First-principles data

Ta2Nb3N5 in C2 by GGA-PBE => shortest interatomic distance 2.224 Å
Hf4C3N in R-3m, O substituting for C (site 2 of 2), 1 in 12 by GGA-PBE (remark: doubtful: it includes the strain energy of another functional's geometry) => substitutional energy -3.3 eV
2H epsilon-gallium(II) selenide, sheet, 3 layers by PBE+D3(BJ) => E_vac − E_VBM 5.3 eV; vs measured: GaSe (P-6m2): ionisation energy = 5.4 eV (ultraviolet photoemission in ultrahigh vacuum)
HfTiZr2O8 in P-42m by GGA-PBE (remark: doubtful: the cell and its end members may not have kept one structure) => mixing energy relative to HfZrO4 and TiZrO4 in the Pban structure -9.740 meV/atom
half-Heusler lithium zinc arsenide by GGA-PBE => volume 18 A^3/atom
WMoS2Se2 in P3m1, V_Se^0 defect (next to 3 W), 24-atom cell by PBE+D3(BJ) => theoretical largest Eg near the Fermi energy 0.405 eV, theoretical electronic gap between occupied and empty levels 0.405 eV; vs measured: WMoS2Se2 (alloy, P63/mmc): optical gap = 1.74 eV (nanostructure, UV-Vis absorbance)
Y3InAlN5 in Imm2 by r²SCAN => E_f -1.3 eV per atom
(001) δ-hafnium mononitride surface, 9.0 Å film by GGA-PBE (remark: doubtful: it includes the strain energy of another functional's geometry) => E_surf 1.5 J/m²